With PET-OMat-S (machine-learned potential), we obtain for CoPdNi (I4mm) an elastic constant C<sub>44</sub> of 109.5 GPa. Calculations on orthorhombic O8 Si2 Ti1 Zr1 (Pmm2, orthorhombic) with MACE-MPA-0 (machine-learned potential) yield a volume per atom of 16 Å3/atom. With PBE, we obtain for a (100)-oriented surface of orthorhombic magnesium zinc oxide (MgZnO<sub>2</sub>) (Cmmm, orthorhombic) (11.8 Å film) a work function of 5.9 eV. Calculations on wurtzite ZnS with PBEsol yield a volume per atom of 19 Å3/atom. Experimentally, it has a volume of 19.81 Å³/atom (diffraction). Calculations on a (11-20)-oriented surface of rhombohedral scandium tantalum carbide (ScTaC<sub>2</sub>) (R-3m, rhombohedral) (9.6 Å film) with PBE yield a specific surface energy of 3.1 J/m^2. With PBEsol, we obtain for a tungsten dopant on a niobium site (6-fold site) in tetragonal niobium boride (Nb<sub>3</sub>B<sub>2</sub>) (P4/mbm, tetragonal) (1 in 18) a substitution energy of 0.5 eV. With MACE-MPA-0 (machine-learned potential), we obtain for a (010)-oriented surface of monoclinic zirconium titanium nitride (ZrTi<sub>5</sub>N<sub>6</sub>) (C2/m, monoclinic) (13.7 Å film) a specific surface energy of 2.6 J/m^2. Calculations on a phosphorus dopant on a selenium site in sudovikovite (PtSe<sub>2</sub>) (under +1.6% of biaxial strain in the (0001) plane, 1 in 18) with PBE+D3(BJ) yield a lattice parameter a of 3.832 Å, a cell length c of 4.684 Å, a mean distance between the dopant and its 3 nearest neighbours of 2.421 Å and a relative change in mean atomic volume of -0.662 %.